Calculated properties

HSE06 run on ScZn2BiO6 [R3] (remark: doubtful) finished: calculated maximum bandgap in the neighbourhood of the Fermi energy = 3.134 eV
HSE06 run on IrO6Sc3 [#148], neutral Sc monovacancy, cell size N_atoms = 40 finished: calculated maximum bandgap in the neighbourhood of the Fermi energy = 1.746 eV, calculated energy gap between occupied and unoccupied states = 1.240 eV, cell spin magnetic moment = 1 Bohr magnetons, maximum atom-resolved spin moment = 0.561 Bohr magnetons
HSE06 run on chalcopyrite AgGaSe2, Ge substitutional on Se, x_Ge = 25% finished: calculated maximum bandgap in the neighbourhood of the Fermi energy = 0.795 eV, calculated energy gap between occupied and unoccupied states = 0.795 eV; vs observed: undoped AgGaSe2 (I-42d): band gap 1.79 eV (single crystal, 80 K, optical absorption edge)
PBEsol run on B5Br2Cu10In5Se18 [#1], pair arrangement: intermediate finished: calculated maximum bandgap in the neighbourhood of the Fermi energy = 0.611 eV, calculated energy gap between occupied and unoccupied states = 0.611 eV
HSE06 run on AgAlS2 [#166], Cu substitutional on Ag, x_Cu = 25% finished: calculated maximum bandgap in the neighbourhood of the Fermi energy = 2.635 eV, calculated energy gap between occupied and unoccupied states = 2.635 eV; vs observed: undoped AgAlS2 (I-42d): band gap 3.13 eV (single crystal, room-temperature gap)
HSE06 run on alpha-GeSe [Pnma], Cd substituting for Ge, 1 in 16 finished: calculated maximum bandgap in the neighbourhood of the Fermi energy = 1.252 eV, calculated energy gap between occupied and unoccupied states = 1.252 eV; vs observed: undoped GeSe (Pnma): band gap 1.0 eV (single crystal, optical absorption)
DD-r²SCANH run on ordered Mg0.25Cd0.75S0.5Se0.5 [#42] finished: calculated maximum bandgap in the neighbourhood of the Fermi energy = 2.791 eV, calculated energy gap between occupied and unoccupied states = 2.791 eV
DD-PBE0 run on 2H-CSi [#186] finished: calculated maximum bandgap in the neighbourhood of the Fermi energy = 3.250 eV, calculated energy gap between occupied and unoccupied states = 3.250 eV; vs observed: band gap 3.33 eV (2H)
PBEsol run on CCaO3 [#2], neutral interstitial C, cell size N_atoms = 30 finished: calculated maximum bandgap in the neighbourhood of the Fermi energy = 1.729 eV, calculated energy gap between occupied and unoccupied states = 1.729 eV
r²SCAN+D3(BJ) run on LaCuOTe [P4/nmm], neutral La vacancy, 32-atom cell finished: calculated maximum bandgap in the neighbourhood of the Fermi energy = 1.817 eV, calculated energy gap between occupied and unoccupied states = 0.000 eV; vs observed: undoped LaCuOTe (ZrCuSiAs type, P4/nmm): band gap 2.3 eV (direct)
HSE06 run on Ga3In3STe5, neutral Ga monovacancy (next to 1 In and 3 Te) in a sheet, cell size N_atoms = 60 finished: calculated maximum bandgap in the neighbourhood of the Fermi energy = 0.737 eV, cell spin magnetic moment = 1 Bohr magnetons, maximum atom-resolved spin moment = 0.281 Bohr magnetons
HSE06 run on HfO6Pb2Sn [#146], Al substitutional on Pb (site 1 of 2), sublattice concentration 1/6 finished: calculated maximum bandgap in the neighbourhood of the Fermi energy = 1.207 eV, calculated energy gap between occupied and unoccupied states = 1.089 eV, cell spin magnetic moment = 1 Bohr magnetons, maximum atom-resolved spin moment = 0.343 Bohr magnetons
HSE12s run on InAl3P2Sb2 [R3m], Sn substituting for Sb (next to 4 Al), 1 in 8 (remark: doubtful) finished: calculated maximum bandgap in the neighbourhood of the Fermi energy = 0.628 eV, cell spin magnetic moment = 0.000 Bohr magnetons, maximum atom-resolved spin moment = 0.000 Bohr magnetons
HSE06 run on wollastonite-type CaGeO3 finished: calculated maximum bandgap in the neighbourhood of the Fermi energy = 5.434 eV, calculated energy gap between occupied and unoccupied states = 5.434 eV
DSH run on monoclinic AgCNS, Sb substitutional on S, sublattice concentration 1/8 finished: calculated maximum bandgap in the neighbourhood of the Fermi energy = 2.176 eV, calculated energy gap between occupied and unoccupied states = 1.501 eV, cell spin magnetic moment = 1 Bohr magnetons, maximum atom-resolved spin moment = 0.140 Bohr magnetons; vs observed: AgCNS (C2/c): band gap 3.4 eV (powder, nanostructure, diffuse reflectance)
r²SCAN+D3(BJ) run on Ba6S5Te [#12], neutral Ba monovacancy (site 2 of 2), cell size N_atoms = 36 finished: calculated maximum bandgap in the neighbourhood of the Fermi energy = 2.252 eV, calculated energy gap between occupied and unoccupied states = 0.000 eV